Computed values

Within GGA-PBE, GaAlS3 [C2/m] is found to have a theoretical Eg^dir of 1.309 eV.
Zr2S3Se [P3m1] was studied in HSEsol, where its theoretical Eg^dir equals 1.779 eV.
Within r²SCAN, InGaAlP3 [P3m1] is found to have a theoretical Eg^dir of 1.569 eV.
In the lab, In0.5Ga0.5N (alloy, wurtzite, P63mc) shows a band gap of 1.75 eV (film, 295 K, optical absorption). Within rSCAN, InGaN2 [P-4m2] (shear strain of +1.8% between the [110] and [001] directions) is found to have a theoretical Eg^dir of 0.712 eV.
LuScO3 [R3m] (+3% [0001] uniaxial strain) was studied in PBE0, where its theoretical Eg^dir equals 5.949 eV.
Mg2Zn2S3Se [Amm2] (-2% (100) biaxial strain) was studied in HSE06@PBE, where its theoretical Eg^dir equals 3.241 eV.
Within PBE0@PBE, PbCdS2O6 [Pm] is found to have a theoretical Eg^dir of 5.384 eV.
ZrS2 [P6_3mc] was studied in LAK, where its theoretical Eg^dir equals 1.914 eV.
Within GGA-PBE, PbCd5Se6 [P3m1] (ε_biax = +2.4% in the (0001) plane, all other strains zero) is found to have a theoretical Eg^dir of 0.774 eV.
As measured, MgZnO2 (alloy, P63mc) has a band gap of 4.5 eV (film). Within GW (G₀W₀@PBEsol), MgZnO2 [P-6m2] (uniaxial ε_[0001] = +1.6%, ε⊥ = 0) is found to have a theoretical Eg^dir of 3.704 eV.
ZnInAlO4 [Imma] (shear strain of +3.38% between the [100] and [001] directions) was studied in PBE0@PBE, where its theoretical Eg^dir equals 4.492 eV.
Experiment gives LiCl (Fm-3m) a band gap of 9.4 eV (rock salt, mostly low-temperature values). rock-salt LiCl [Fm-3m] was studied in r²SCAN, where its theoretical Eg^dir equals 7.275 eV.
Within PBEsol+U, Hf2GeTiO8 [P-4m2] (lattice parameters set to Hf2ZrTiO8 values) is found to have a theoretical Eg^dir of 0.942 eV.
Measurements on GaAlO3 (alloy, R-3c) find a band gap of 6.45 eV (film, XPS energy-loss onset). Within GGA-PBEsol, GaAlO3 [R32] (-1.2% biaxial strain in the (11-20) plane) is found to have a theoretical Eg^dir of 4.237 eV.
Experimentally, BaHfN2 (P4/nmm) has a smallest direct gap of 2.18 eV (298 K, diffuse reflectance). Within DFT-LDA, BaHfN2 [R3m] is found to have a theoretical Eg^dir of 2.215 eV.
Cs2NaAlCl6 [Fm-3m] was studied in r²SCAN, where its theoretical Eg^dir equals 4.899 eV.